First-principles data

[PBEsol, Reuss's bound at 300 K] ErMgTl (#189): PBEsol Reuss bulk modulus KR at 300 K = 57.8 GPa
[r2SCAN+rVV10] LaBiO2Te (P4/nmm): lowest zone-center optical phonon frequency = 14 1/cm, maximum phonon frequency ω_max at Γ (with NAC) = 541 1/cm, average polar-mode frequency ⟨ω⟩ = 15 1/cm
[r2SCAN+rVV10] SeTe2Th (#63): net magnetization = 0.00 μ_B/atom
[HSE06] CuAu-type copper indium sulfide: theoretical minimum direct band gap = 1.12 eV; vs lab value: CuInS2 (tetragonal, I-42d): band gap = 1.5 eV (direct)
[PBE with spin-orbit coupling] AsIn3Se3 (#156): inversion energy at the PBE level (positive for normal, negative for inverted ordering) = -0.24 eV
[r2SCAN, for one domain at 0 K] F6Rb3Tb (#146): magnitude of the longitudinal piezoelectric coefficient d33 along c = 44.1 pC/N
[r2SCAN+rVV10] GaGeSbTe4 (#82): crystal density = 5.83 g cm⁻³, energy above the lowest-energy combination of other phases = 104 meV/atom, cohesive energy = 2.94 eV atom⁻¹, D(EF) = 0.08 per eV per atom
[vdW-DF3-opt2] 3R-molybdenum ditelluride: formation enthalpy = -0.25 eV atom⁻¹; vs lab value: MoTe2 (P21/m): formation enthalpy = -84 kJ/mol (powder, 298.15 K, quoted from O'Hare and Hope)
[PET-OMAD, Reuss's bound at 300 K (on a structure that the potential relaxed and DFT didn't)] Ni11P5 (#1): Reuss bulk modulus at 300 K from a machine-learning interatomic potential = 179 GPa
[r²SCAN] NbPY (#62): mean atomic volume = 19.2 Å³ per atom
[PBEsol] BaLaSi4 (I-4m2): logarithmically averaged phonon energy ħω_log = 19.5 meV, London magnetic penetration depth of the defect-free crystal = 61 nm, intrinsic coherence length ξ0 = 233 nm, spread of SC gap Δ(k) over the FS = 29 %, λep⟨(ħω)²⟩ = 323 meV²
[r²SCAN] Ac2O10RaSn3 (#123): electron effective mass = 0.27 m0
[evGW0] NaMg4(AsO4)3 (I-42d): theoretical energy gap = 7.45 eV
[r²SCAN] B2CoNi2U (#65): mean atomic volume = 11.0 Å³ per atom
[r2SCAN, averaged at 300 K] CrKTe2 (#166): ⟨mh*⟩ = 0.70 m0
[RPBE] K3Ta(O2)4 (potassium tetraperoxotantalate) (#121), compare: mixture: RPBE equilibrium volume = 17.59 Å³ per atom, RPBE enthalpy of formation ΔHf at 0 K = -1.322 eV atom⁻¹
[r²SCAN] LiPtTe (P63mc): theoretical energy gap = 0.00 eV
[r²SCAN] C3PbSc6Tl2Y3 (#123), wavelength: 633, thickness: 10: minimum principal-axis plasma energy ħω_p,min = 1.49 eV, second-largest principal plasma energy ħω_p as a fraction of the largest = 1, optical reflectivity at a wavelength of 633 nm = 48 %, Q_LSP (−ε′/ε″) at 633 nm = 0.00, CIE L* = 75, CIELAB red–green component = 1
[r²SCAN] theta-TaN (P-6m2): photon-energy span of the hyperbolic band = 0.00 eV, CIE L* = 70, Q_LSP (−ε′/ε″) at 633 nm = 0.00, optical reflectivity at a wavelength of 633 nm = 41 %, visible light transmission (VLT) at 10 nm film thickness = 32 %
[r²SCAN] Cs2PbF4 (I4/mmm): mean atomic volume = 24.8 Å³ per atom
[r2SCAN+rVV10] BaI4 (#8): formation enthalpy = -1.22 eV atom⁻¹
[r²SCAN] CaPd5 (#191): phonon-limited resistivity at 300 K along the most conductive direction (r2SCAN) = 16.85 μΩ-cm
[r²SCAN] Th5Ge3 (P63/mcm): formation enthalpy = -0.65 eV atom⁻¹
[r²SCAN] In6MgSr (#225): flat-surface solar absorptance = 15 %, Q_LSP (−ε′/ε″) at 532 nm = 2.20, optical reflectivity at a wavelength of 532 nm = 84 %, visible light transmission (VLT) at 10 nm film thickness = 21 %, difference in %R between polarizations (λ = 532 nm) = 0 points